DFT results

At the r2SCAN level, Ba8Zn7Rh(CO3)8F16 [Pm] shows a calculated band gap of 1.65 eV.
At the r2SCAN level, dilute-limit Lu incorporation in TaVB₃ [Cmcm] shows a heat of solution of Lu on Ta's site of -1.32 eV, a heat of solution of Lu on Ta's site at saturation of 0.73 eV and a change of volume by one atom of Lu on Ta's site of 3.8 Å³.
According to HSE06+TS (on r²SCAN+rVV10's structures), BaSnF₄ [P4/nmm] (scheme: MBD-FI, parts: layers) has an exfoliation energy in HSE06+TS of 29.9 meV/Å².
According to r2SCAN, HfTa11Si24 [C2] has a formation energy of -0.46 eV per atom.
At the r²SCAN+rVV10 level, the (110) surface of AgZnGaSe3 [I-42d] shows an ionization potential of 5.92 eV.
According to HSE06 with spin-orbit coupling where it matters, at 300 K, thortveitite-type In₂Si₂O₇ (carriers: electrons) has a density-of-states mass of the electrons in HSE06 of 0.38 mₑ.
At the r2SCAN level, alpha-Zn₂P₂O₇ shows a volume of 11.1 Å³ per atom. Measurements on Zn2P2O7 (C2/c) find a volume of 11.02 Å³/atom (350 K, diffraction).
At the HSE06 level, sulvanite Cu3NbSe4 [P-43m] shows a complexity factor of the holes in HSE06 of 2.0, a hole mass in HSE06, in the lightest direction of 0.73 mₑ, a hole mass in HSE06, in the heaviest direction of 0.73 mₑ, a least vertical distance from the holes' band to the next, near its edge, in HSE06 of 0.00 eV, an assured complexity factor of the holes in HSE06 of 2.0 and an assured density-of-states mass of the holes in HSE06 of 1.17 mₑ.
At the r²SCAN+rVV10 level, LiGeSbO₅ [Cc] shows a density of 4.89 g/cm³, an energy above competing phases of 36 meV/atom and a cohesive energy of 4.71 eV/atom.
According to HSE06, Bi₃Cu₄ScW₈O₃₂ [P-1] has a calculated band gap with spin-orbit coupling of 2.02 eV, a density of 7.70 g/cm³ and an energy above competing phases of 33 meV/atom.
According to r2SCAN, a neutral Sc vacancy in ScRuZn2 [Fm-3m] has a change of the net moment by a vacancy of 0.00 μB.
At the PBEsol level, Hf₃ZrC₄ [Pm-3m] shows a shear modulus of 186 GPa and a Young's modulus of 445 GPa.
At the r²SCAN, against HSE06's band edges level, Zn at an interstitial site in Al₂SnO₄ [Ama2] shows a defect's donor level, below the conduction-band bottom of 1.81 eV, a defect's acceptor level, above the valence-band top of 3.97 eV and a defect's deepest level, from the nearer band edge of 1.81 eV.
According to PBEsol, Zr2PbC [P63/mmc] has a shear modulus of 78 GPa and a Young's modulus of 194 GPa.
According to the study of a defect (r²SCAN, against HSE06's band edges, with one trapped carrier's self-interaction removed), a Na atom occupying a Ca lattice site in CaGeN₂ [Pbca] has a defect's formation energy in mid-gap, under the growth that favours it of 0.38 eV.
According to HSE06, as a correction to r²SCAN+rVV10, the (010) face of MgIn₂GeN₄ [Pc] has an ionisation energy by HSE06 of 5.74 eV and an electron affinity by HSE06 at the most stable face of 3.43 eV.
At the the RPA on formation and cohesion (on r²SCAN's orbitals) level, FeGa3 [P42/mnm] shows a formation energy by the RPA of -0.24 eV per atom and a cohesive energy by the RPA of 3.34 eV per atom. Measurements on it find a formation enthalpy of -99.2 kJ/mol (powder, 298 K, direct synthesis calorimetry).
At the r2SCAN level, TaNbW [Fmm2] shows an elongation of the equilibrium shape of 1.01, a flatness of the equilibrium shape of 1.06, a mean surface energy of the equilibrium shape of 2.759 J/m², a formation energy of a 5 nm particle of 0.350 eV per atom and a sphericity of the equilibrium shape of 0.94.
According to r²SCAN+rVV10, Sc₁₀Bi₃Te₃ [P-62m] has a largest atomic moment of 0.30 μB, a magnetisation of 0.00 T, a size of the spin polarisation at Fermi level of 0.00 % and a lead of parallel spins over the best other order of -10 meV per magnetic atom.
According to r2SCAN, TiBe₁₅Si₁₆As₃₂ [I-4] has a density of 4.09 g/cm³, an energy above competing phases of 37 meV/atom and a cohesive energy of 3.84 eV/atom.
At the the study of doping limits (r²SCAN+rVV10, against HSE06's band edges) level, ZrSnTe4 [Cmc21] shows a n-type doping limit below the conduction-band bottom of -0.07 eV and a p-type doping limit above the valence-band top of -0.73 eV.
According to PET-MAD, on structures that it relaxed and DFT didn't, the (111) face of Zr₄Zn₂N [Fd-3m] (remark: on the Zr side of (111), next to Zr) has a barrier to splitting adsorbed H2 by a learned potential, which relaxed the structures of 0.08 eV, a transition-state energy for splitting H2 by a learned potential, which relaxed the structures of -0.36 eV and an energy of H2's fragments side by side by a learned potential, which relaxed the structures of -2.54 eV.
At the the study of adsorption in HSE06 (starting from r²SCAN's structures) level, the (110) face of beta-Li₃PO₄ shows an adsorption energy of H2O by HSE06 of -0.66 eV, an adsorption energy of NH3 by HSE06 of -0.56 eV and an adsorption energy of H2O less that of NH3 by HSE06 of -0.09 eV.
At the HSE06 with spin-orbit coupling level, LaTl₂Bi₂ [Cmcm] shows a narrowing of HSE06's band gap by spin-orbit coupling of 0.00 eV.
According to r2SCAN, the (10-12) face of Ti₂Nb₂GaC₃ [P6₃/mmc] has a surface energy of 2.13 J/m².
At the r2SCAN level, the (210) face of MnP-type MoAs [Pnma] shows a work function of 4.53 eV.
At the r2SCAN level, PbC2O4 [C2/c] shows an electronic permittivity by r2SCAN of 3.48.
At the HSE06 level, Tl2F3 [C2/m] shows a calculated least direct gap of 2.85 eV and a calculated band gap with spin-orbit coupling of 2.35 eV.
According to r²SCAN+rVV10, the (2-1-11) face of PdAu₂Te₆ [P-31m] has a work function of 4.98 eV.
According to RPBE, the (-121) surface of MgAg7Zn4 [P-1] (remark: on (−121), with the saddle 0.87 eV below the gas) has a barrier to splitting gaseous O2 in RPBE of 0.00 eV.
According to HSE06+D3, Cd2Zn2TeSe3 [C2] has a volume of 26.1 Å³ per atom.
According to r2SCAN, chalcopyrite BeSnAs₂ has a calculated least direct gap of 1.21 eV.